Simulation summary

Compound  Symmetry  Method  V/N [Å^3/atom]  measured
SrIn4Se7  Pmn2_1, orthorhombic  r2SCAN+rVV10  30  -
Na4CePu3S8  R-3m, rhombohedral  DFT (r2SCAN)  24  -
Fe3Al4  C2/m, monoclinic  DFT (r2SCAN)  13  -
Ru2AlSi  P4/mmm, tetragonal  DFT (r2SCAN)  13  -
Ba12Au6Sb  Im-3  DFT (r2SCAN)  41  -
SrMnHfN3  P2_1/m, monoclinic  DFT (r2SCAN)  15  -
KMnSb  P4/nmm, tetragonal  r2SCAN+rVV10  29  volume = 29.00 Å³/atom (diffraction)
Sn4TeSe4  I4/m, tetragonal  r2SCAN+rVV10  28  -
Ca6PdIn5  Immm, orthorhombic  DFT (r2SCAN)  27  -
RaGeF6  R-3, rhombohedral  DFT (r2SCAN)  14  -
Ti6Fe5Ni  Cmmm, orthorhombic  DFT (r2SCAN)  13  -
CaZrSi6O15·2H2O  C2/m  DFT (r2SCAN)  13  -
Cs2BaCu2F7  I4/mmm, tetragonal  r2SCAN+U  17  -
Co5InAl4  P4/mmm  DFT (r2SCAN)  12  -
EuP5O14  P21/c  DFT (r2SCAN)  13  -
C10H13N5OS  C2, monoclinic  r2SCAN+rVV10  9  -